DFT results

C<sub>3</sub>H<sub>6</sub>S (space group P2<sub>1</sub>/c), at 1.5 GPa by HSE06+D3(BJ) => calculated band gap 2.84 eV
SSeW (space group P3m1), P3m1 order with 33% unlike pairs by PET-MAD-S 1.6+D3(BJ) (machine-learned potential) => E − E(P3m1 order, 13% unlike pairs) -2.206 meV per atom
Sr2CuO2I (space group R-3m), -2.4% biaxial strain in the (0001) plane, other dimensions held by GW (G0W0@r2SCAN) => calculated minimum vertical band gap 3.799 eV
Ruddlesden-Popper barium orthostannate, at 3 GPa by PBEsol => atomic volume 15.8 Å^3/atom; vs experimental value: Ba2SnO4 (I4/mmm) at ambient pressure: volume 16.17 Å³/atom (diffraction)
C4Te6 (space group P21/c) by mBEEF => median of the optical transition energies 2.626 eV
HfSSe (space group C2/m), at 1.5 GPa by rev-vdW-DF2 => directional harmonic mean hole mass ⟨1/m<sub>h</sub>*⟩⁻¹ 0.438 m0
BaAg2ZnPb (space group Imm2) by PBEsol => elastic Debye temperature θ<sub>D</sub> 160.1 K
BeAs2 (space group C2/c), at 12 GPa by PBEsol (remark: doubtful: the gap is so narrow that the bands may be inverted) => effective mass of electrons 0.36 m0
C<sub>2</sub>H<sub>12</sub>Ga<sub>2</sub>N<sub>2</sub> (space group P2<sub>1</sub>/c), at 0.5 GPa by rVV10 => atomic volume 9.1 Å^3/atom
As<sub>2</sub>PtSr (space group Cmcm) by PET-OMat-S (machine-learned potential) => atomic volume 22.5 Å^3/atom
Bi<sub>2</sub>K<sub>2</sub>Na<sub>2</sub>Zn (space group R-3m) by optB88-vdW => formation energy per atom -0.34 eV atom⁻¹
AlCdPt<sub>6</sub> (space group P4/mmm), on the lattice of Pt6InAl by PBEsol => N(E) within ~0.2 eV of E<sub>F</sub> 0.789 states/eV per atom, Voigt–Reuss–Hill shear modulus 75.02 GPa, isotropic Young's modulus in the Voigt–Reuss–Hill (VRH) scheme 203.1 GPa, elastic stiffness constant C<sub>11</sub> 292.0 GPa, elastic stiffness constant C<sub>12</sub> 207.1 GPa, elastic stiffness constant C<sub>13</sub> 195.8 GPa
Mo<sub>3</sub>S<sub>2</sub>Se<sub>2</sub> (space group C2/m), on the lattice of Bi3Se2S2 by PBEsol+DMFT => largest long-lived d-shell local moment in the paramagnetic state 3.958 μ_B, largest instantaneous d-shell magnetic moment 4.070 μ_B
AsBiLa<sub>2</sub> (space group P4/mmm), at 0.5 GPa by PBEsol => N(E) within ~0.2 eV of E<sub>F</sub> 0.119 states/eV per atom
C34H44 (space group P-1) by evGW0@r2SCAN => calculated minimum vertical band gap 3.514 eV
BiPd<sub>6</sub>Ta (space group P4/mmm) by rev-vdW-DF2 => atomic volume 16.7 Å^3/atom
FrCu3S2 (space group P-3m1) by PBEsol => formation energy per atom -0.48 eV atom⁻¹
S<sub>6</sub>VW<sub>2</sub> (space group Cm), on the lattice of TaW2S6 by r2SCAN+D3(BJ) (remark: doubtful: the average over energy may be far from the value at the Fermi level itself, and can even change the other way) => N(E) within ~0.2 eV of E<sub>F</sub> 0.319 states/eV per atom
AgCaFTe (space group P4/nmm) by SCAN => calculated band gap 1.67 eV
NiY<sub>2</sub>Zn<sub>3</sub> (space group Pmm2) by optB88-vdW => atomic volume 18.7 Å^3/atom
Ga5Al3Te3Se5 (space group P3m1) by MVS => effective mass of electrons 0.63 m0
Cd<sub>2</sub>HgMgSe<sub>4</sub> (space group P3m1) by PET-OMat-S (machine-learned potential) => lowest zone-centre optic mode frequency (negative when imaginary) 24.70 cm⁻¹
Au (space group Cmcm) by r2SCAN => crystal density 18.58 g/cm³, unit-cell parameter c 4.845 Å; vs experimental value: Au (fc cubic, Fm-3m): density 19.3 g/cm³ (293 K)
Ca<sub>2</sub>CoO<sub>2</sub>S<sub>2</sub>Zn (space group P3m1) by optB88-vdW => magnetic moment per atom 0.38 μ_B/atom
C<sub>10</sub>H<sub>2</sub>Cl<sub>2</sub>O<sub>2</sub>S<sub>2</sub> (space group P2<sub>1</sub>/c), at 8 GPa by N12-SX => calculated band gap 0.80 eV
BrCN (space group Pmmn) by HSE06+BSE => E<sub>B</sub> of the lowest-lying direct exciton 2.039 eV, E<sub>opt</sub> (first bright exciton) 4.136 eV, index of refraction n at a wavelength of 589 nm accounting for electron-hole attraction 1.838
Ni2Ge (space group P4/nmm), -1% biaxial strain in the (001) plane by PBEsol (remark: doubtful: the average over energy may be far from the value at the Fermi level itself, and can even change the other way) => N(E) within ~0.2 eV of E<sub>F</sub> 0.263 states/eV per atom
Mn2CoMg (space group F-43m) by SevenNet-0 (machine-learned potential) (remark: not the ground state; without LO-TO splitting) => highest optical phonon frequency at Γ 263 cm⁻¹
C<sub>6</sub>H<sub>11</sub>NSe<sub>5</sub> (space group P1) by HSE06+D3(BJ) => calculated minimum vertical band gap 2.381 eV
bismuth selenoiodide (space group P2<sub>1</sub>/m), +1% biaxial strain in the (100) plane, other dimensions held by r2SCAN+D3(BJ) (remark: doubtful) => directional harmonic mean hole mass ⟨1/m<sub>h</sub>*⟩⁻¹ 2.194 m0
CsUF6 (space group R-3) by HSE06 => atomic volume 21.3 Å^3/atom; vs experimental value: volume 19.58 Å³/atom (diffraction)
PtSi<sub>4</sub>Ti<sub>3</sub> (space group Pm), +1.5% uniaxial strain along [001] by r2SCAN => atomic volume 14.8 Å^3/atom